Simulation summary

Within r²SCAN, Mo1 Nb10 in No. 12 is found to have a lattice parameter a of 13.50 Å, a lattice parameter b of 4.686 Å, a lattice constant c of 7.097 Å, a calculated density of 8.715 g cm⁻³, an average nearest-neighbor distance of 2.787 Å and an interaxial angle β in the conventional cell of 119.5 °.
Within HSE, Cu1 Ge1 Lu3 S7 in No. 173 is found to have a lattice parameter a of 9.636 Å, a lattice constant c of 5.910 Å, a calculated density of 6.188 g cm⁻³, an average nearest-neighbor distance of 2.334 Å, a minimum distance from S to its nearest neighbors of 2.203 Å and a largest S–ligand distance in the first coordination shell of 2.227 Å.
Co5 Cr6 Fe1 in No. 71 was studied in GGA-PBEsol, where its lattice parameter a equals 3.965 Å, its lattice parameter b equals 5.602 Å, its lattice constant c equals 11.90 Å, its calculated density equals 8.323 g cm⁻³ and its average nearest-neighbor distance equals 2.422 Å.
Cd1 Sn1 Te4 Zn2 in No. 12 was studied in r²SCAN, where its lattice parameter a equals 14.07 Å, its lattice parameter b equals 4.217 Å, its lattice constant c equals 7.263 Å, its calculated density equals 6.826 g cm⁻³, its average nearest-neighbor distance equals 2.919 Å and its interaxial angle β in the conventional cell equals 100.0 °.
Within r²SCAN, O16 Se1 Sr2 Te1 V4 in No. 12 (at 6 GPa) is found to have a lattice parameter a of 15.60 Å, a lattice parameter b of 5.709 Å, a lattice constant c of 7.853 Å, a calculated density of 4.366 g cm⁻³, an average nearest-neighbor distance of 1.795 Å and a minimum distance from O to its nearest neighbors of 1.654 Å.
Nb4Mo8IrRh3 in Cm was studied in r²SCAN, where its lattice parameter a equals 10.05 Å, its lattice parameter b equals 10.02 Å, its lattice constant c equals 7.076 Å, its calculated density equals 10.75 g cm⁻³, its average nearest-neighbor distance equals 2.572 Å and its interaxial angle β in the conventional cell equals 134.7 °.
Al4 Co10 Ni1 Pt1 in No. 44 (-3% uniaxial strain along [100]) was studied in GGA-PBEsol, where its lattice parameter a equals 4.865 Å, its lattice parameter b equals 8.201 Å, its lattice constant c equals 8.973 Å, its calculated density equals 8.822 g cm⁻³, its average nearest-neighbor distance equals 2.405 Å and its minimum distance from Ni to its nearest neighbors equals 2.434 Å.
Sc6Zn6SnPb2 in C2/m (at 9 GPa) was studied in r²SCAN, where its lattice parameter a equals 7.662 Å, its lattice parameter b equals 13.30 Å, its lattice constant c equals 5.276 Å, its calculated density equals 7.400 g cm⁻³, its average nearest-neighbor distance equals 2.624 Å and its minimum distance from Zn to its nearest neighbors equals 2.416 Å.
α-Ti in P63/mmc (+1% biaxial strain in the (11-20) plane) was studied in r²SCAN, where its lattice parameter a equals 2.951 Å, its lattice constant c equals 4.687 Å, its calculated density equals 4.539 g cm⁻³, its average nearest-neighbor distance equals 2.883 Å, its minimum distance from Ti to its nearest neighbors equals 2.883 Å and its largest Ti–ligand distance in the first coordination shell equals 2.951 Å. Measurements on unstrained Ti (hexagonal, P63/mmc) find a density of 4.54 g/cm³. Measurements on unstrained Ti (α, P63/mmc) find a = 2.95 Å (298 K).
Al2 Ga6 S3 Se5 in No. 156 was studied in HSE06+D3, where its lattice parameter a equals 3.687 Å, its lattice constant c equals 32.51 Å, its calculated density equals 4.180 g cm⁻³, its average nearest-neighbor distance equals 2.405 Å, its minimum distance from Al to its nearest neighbors equals 2.338 Å and its largest Al–ligand distance in the first coordination shell equals 2.504 Å.
Within GGA-PBEsol, Co1 Ru2 Sb1 in No. 225 (+1% biaxial strain in the (111) plane) is found to have a lattice parameter a of 6.125 Å, a calculated density of 11.07 g cm⁻³, an average nearest-neighbor distance of 2.617 Å, a minimum distance from Ru to its nearest neighbors of 2.613 Å, a largest Ru–ligand distance in the first coordination shell of 2.665 Å and a strain along the (111) plane normal of -0.812 %.
Ba2 Bi1 N6 Sc1 in No. 123 (+0.8% uniaxial strain along [110]) was studied in r²SCAN, where its lattice parameter a equals 4.344 Å, its lattice constant c equals 8.567 Å, its calculated density equals 6.294 g cm⁻³, its average nearest-neighbor distance equals 2.325 Å, its minimum distance from Sc to its nearest neighbors equals 2.125 Å and its largest Sc–ligand distance in the first coordination shell equals 2.172 Å.
In1 O8 P2 Ta1 in No. 12 was studied in HSE, where its lattice parameter a equals 8.750 Å, its lattice parameter b equals 5.226 Å, its lattice constant c equals 8.644 Å, its calculated density equals 4.081 g cm⁻³, its average nearest-neighbor distance equals 1.667 Å and its interaxial angle β in the conventional cell equals 89.60 °.
Bi1 Co2 Mg1 O6 in No. 146 (-1% biaxial strain in the (0001) plane) was studied in r²SCAN, where its lattice parameter a equals 5.128 Å, its lattice constant c equals 13.15 Å, its calculated density equals 7.441 g cm⁻³, its average nearest-neighbor distance equals 1.941 Å, its minimum distance from Mg to its nearest neighbors equals 2.069 Å and its largest Mg–ligand distance in the first coordination shell equals 2.115 Å.
Se1 Te1 Zn2 in No. 115 was studied in GGA-PBEsol, where its lattice parameter a equals 4.147 Å, its lattice constant c equals 5.842 Å, its calculated density equals 5.576 g cm⁻³ and its average nearest-neighbor distance equals 2.507 Å.
Within r²SCAN, PtCoO2 in R-3m (+3% uniaxial strain along [0001]) is found to have a lattice parameter a of 2.804 Å, a lattice constant c of 18.36 Å, a calculated density of 11.40 g cm⁻³, an average nearest-neighbor distance of 1.944 Å, a minimum distance from O to its nearest neighbors of 1.909 Å and a largest O–ligand distance in the first coordination shell of 2.048 Å. When unstrained PtCoO2 (delafossite, R-3m) is measured, a = 2.82, c = 17.8 Å.
Fe4 Mo1 Ta1 in No. 164 (+2.4% biaxial strain in the (0001) plane) was studied in GGA-PBEsol (remark: doubtful), where its lattice parameter a equals 4.768 Å, its lattice constant c equals 7.566 Å, its calculated density equals 11.15 g cm⁻³, its average nearest-neighbor distance equals 2.461 Å, its minimum distance from Mo to its nearest neighbors equals 2.680 Å and its largest Mo–ligand distance in the first coordination shell equals 2.888 Å.
Within r²SCAN, a two-dimensional (2D) nanosheet of Se4 Sn1 Zr1 is found to have a lattice parameter a of 3.804 Å, a lattice parameter b of 6.713 Å, an average nearest-neighbor distance of 2.696 Å, a height difference Δz between the highest and lowest atoms of 3.152 Å, a minimum distance from Zr to its nearest neighbors of 2.693 Å and a largest Zr–ligand distance in the first coordination shell of 2.748 Å.
Ti2Bi in I4/mmm (at 4 GPa) was studied in r²SCAN, where its lattice parameter a equals 4.047 Å, its lattice constant c equals 14.35 Å, its calculated density equals 8.615 g cm⁻³, its average nearest-neighbor distance equals 2.849 Å, its minimum distance from Ti to its nearest neighbors equals 2.843 Å and its largest Ti–ligand distance in the first coordination shell equals 3.009 Å.
Ag1 Na1 S1 in No. 67 was studied in GGA-PBEsol, where its lattice parameter a equals 6.542 Å, its lattice parameter b equals 7.480 Å, its lattice constant c equals 5.784 Å, its calculated density equals 3.824 g cm⁻³ and its average nearest-neighbor distance equals 2.480 Å.
Cu8 Sc1 Si8 U3 in No. 107 (+1.5% biaxial strain in the (001) plane) was studied in GGA-PBEsol, where its lattice parameter a equals 5.674 Å, its lattice constant c equals 18.84 Å, its calculated density equals 8.168 g cm⁻³, its average nearest-neighbor distance equals 2.449 Å, its minimum distance from Cu to its nearest neighbors equals 2.252 Å and its largest Cu–ligand distance in the first coordination shell equals 2.379 Å.
Within r²SCAN, Al7 As2 Sb5 in No. 160 (-1% biaxial strain in the (0001) plane) is found to have a lattice parameter a of 4.229 Å, a lattice constant c of 73.69 Å, a calculated density of 4.135 g cm⁻³, an average nearest-neighbor distance of 2.575 Å, a minimum distance from Sb to its nearest neighbors of 2.626 Å and a largest Sb–ligand distance in the first coordination shell of 2.670 Å.
SnSb4Se7 in P-3m1 was studied in rev-vdW-DF2, where its lattice parameter a equals 4.090 Å, its lattice constant c equals 22.42 Å, its calculated density equals 5.922 g cm⁻³ and its average nearest-neighbor distance equals 2.878 Å.
Within r²SCAN, Al2 Co1 Si2 in No. 12 is found to have a lattice parameter a of 8.419 Å, a lattice parameter b of 3.670 Å, a lattice constant c of 9.058 Å, a calculated density of 4.036 g cm⁻³, an average nearest-neighbor distance of 2.345 Å and an interaxial angle β in the conventional cell of 96.26 °.